Simulation summary

## C8H6Br4 in P-1
HSE06+D3 results
theoretical band gap Eg: 4.12 eV

## Cd4ZnSeTe4 in R3m
HSE results
theoretical band gap Eg: 1.30 eV

## CH3I in P2_1/c
SOGGA11 results
theoretical band gap Eg: 3.71 eV

## C12H12Br2Cl2AgN2 in P-1
HSE06+D3(BJ) results
remark: doubtful: the cells may be in different spin or electronic states, so their differences needn't come from the stated change
theoretical band gap Eg: 0.00 eV

## Ti4Mn3Fe in P4/mmm
r²SCAN results
theoretical band gap Eg: 0.00 eV

## Pb3Se2Te in P2/m
HSE results
theoretical band gap Eg: 0.63 eV

## LiSb3O4Br2 in Amm2, +2% biaxial strain in the (100) plane, other dimensions held
HSE results
theoretical band gap Eg: 2.58 eV

## LaAgIn2Al in I-4m2
r²SCAN results
theoretical band gap Eg: 0.00 eV

## Nb6AlSn in Pm-3
r²SCAN results
theoretical band gap Eg: 0.00 eV

## C26H16 in P-1
HSE06+D3(BJ) results
theoretical band gap Eg: 0.47 eV
expt.: optical gap = 1.4 eV (lowest singlet exciton)

## NbSi5C6 in P-4m2
GGA-PBEsol results
theoretical band gap Eg: 0.00 eV

## MgCu2SnTe4 in I-42m
rSCAN results
theoretical band gap Eg: 0.36 eV

## IrAsF6 in R-3
r²SCAN results
theoretical band gap Eg: 1.85 eV

## Cd2Zn3S4Te in R3m, in the Mg2Zn3S4Te lattice
HSE results
theoretical band gap Eg: 0.56 eV

## ordered Cs0.5Na0.5Br in P4/nmm
HSE results
theoretical band gap Eg: 5.06 eV

## FeB-type zirconium monogermanide, (001) biaxial strain, ε∥ = -2.25%, ε⊥ = 0
GGA-PBEsol results
theoretical band gap Eg: 0.00 eV
expt.: unstrained ZrGe (Pnma): band gap = 0 eV (metallic, no gap)

## dimanganese boride (Mn2B) in I4/mcm, uniaxial strain ε = +1.5% along [100]
WC results
theoretical band gap Eg: 0.00 eV
expt.: unstrained Mn2B (phase not stated): band gap = 0 eV (a metal, no gap)

## ε-tricobalt nitride, -1% (11-20) biaxial strain
HSE results
theoretical band gap Eg: 0.00 eV

## Pb5S2Se2Te in R3m
HSE results
theoretical band gap Eg: 0.89 eV

## ThCr2Si2-type BaRh2As2 in I4/mmm, +1% uniaxial strain along [001]
MS2 results
theoretical band gap Eg: 0.00 eV

## MnAu4CuGa2 in P4/mmm
GGA-PBEsol results
remark: not the ground state
theoretical band gap Eg: 0.00 eV

## TiMoGe in Pnma, external pressure of 7.5 GPa
OFR2 results
theoretical band gap Eg: 0.00 eV

## FePt3Cu2 in P4/mmm
HSE results
theoretical band gap Eg: 0.00 eV

## Sc2In2SbTe3 in Imm2
r²SCAN results
theoretical band gap Eg: 0.00 eV